First-principles data

C10H6N4O4 [Fmmm], at 1 GPa by HSE03 → calculated E_g 2.65 eV
MnCo2Ge [Fm-3m] by HSE → calculated E_g 0.00 eV; vs observed: band gap = 0 eV (L21 Heusler, metallic, no gap)
magnesium thioindate [P63mc] by HSE06@PBE → calculated E_g 1.37 eV
YPdAl5 [P4/mmm], -1% uniaxial deformation along [100] by LDA → calculated E_g 0.00 eV
Ni2In3 [P-3m1], +1.5% uniaxial strain along [11-20] by HSE → calculated E_g 0.00 eV
Ca8Mg5Zn [Cmmm], at 1 GPa by GGA-PBEsol → calculated E_g 0.00 eV
Pd9AuSn2 [P4/mmm] by HSE → calculated E_g 0.00 eV
fcc Ar [Fm-3m] by HSE06+D3 → calculated E_g 10.18 eV; vs observed: band gap = 14.2 eV (fcc)
TlVF8 [Amm2], on the lattice of TlNbF8 by GW (G₀W₀@r²SCAN) → calculated E_g 4.06 eV
C16H22Br6F2N2Sn [P-1] by r²SCAN+rVV10 → calculated E_g 2.48 eV; vs observed: optical gap = 2.58 eV
Rb3TcO4 [I-42m], +2% uniaxial deformation along [100] by HLE17 → calculated E_g 0.98 eV
tungsten mononitride [Pnma] by HSE → calculated E_g 0.00 eV
La2CuSn6 [Amm2], under biaxial strain of +2% in the (001) plane by GGA-PBEsol → calculated E_g 0.00 eV
C18H12N2O2 [C2] by HISS → calculated E_g 3.93 eV
C4F12O5Sb2 [C2/c], at 4 GPa by DD-PBE0 → calculated E_g 8.79 eV
ScCu2GeP [I4mm], same cell size and shape as YCu2GeP by HSEsol → calculated E_g 0.00 eV
elpasolite caesium silver bismuth chloride by GW (G₀W₀@r²SCAN) → calculated E_g 3.52 eV; vs observed: band gap = 2.5 eV (single crystal, diffuse reflectance)
double perovskite Ba2MgWO6 [Fm-3m] by GGA-PBEsol → calculated E_g 2.87 eV
cubic antiperovskite Ca3GeO [Pm-3m], at 4 GPa by r²SCAN-L → calculated E_g 0.15 eV; vs observed: Ca3GeO (Imma) at ambient pressure: band gap = 0.8 eV (powder, diffuse reflectance)
TiMo2S8 [P-3m1], at 3 GPa by r²SCAN+D3(BJ) (remark: doubtful: the cell's symmetry or starting geometry may have kept it from a lower structure) → calculated E_g 0.00 eV
SnGeS4, sheet by HSE → calculated E_g 1.85 eV
Te2O2SeS [Pm], under biaxial strain of -2% in the (001) plane by HSE06+D3 → calculated E_g 2.48 eV
Nb5Ge [P-62m] by HSE → calculated E_g 0.00 eV
Zr3TiS8 [R-3m], at 1 GPa by r²SCAN+D3(BJ) → calculated E_g 0.61 eV
Ir2NiCuAl2 [P4mm] by HSE → calculated E_g 0.00 eV
Cd3Se2Te [P2/m] by GGA-PBEsol → calculated E_g 0.00 eV
Sn5Ge3O8 [P4mm], (001) in-plane biaxial strain of +2.4%, no out-of-plane cell relaxation by vdW-DF-cx → calculated E_g 0.81 eV
GeCl3 [R-3], at 4 GPa by LDA (VWN) → calculated E_g 3.40 eV
UNi2In [Fm-3m] by HISS → calculated E_g 0.00 eV; vs observed: band gap = 0 eV (MnCu2Al type, a metal, no gap)
SnPt3S8 [C2/m], under biaxial strain of +1.2% in the (100) plane by LDA → calculated E_g 0.56 eV
Nb6GaSn [Pm-3] by WC → calculated E_g 0.00 eV
ThCuPO [P4/nmm] by GGA-PBEsol → calculated E_g 0.00 eV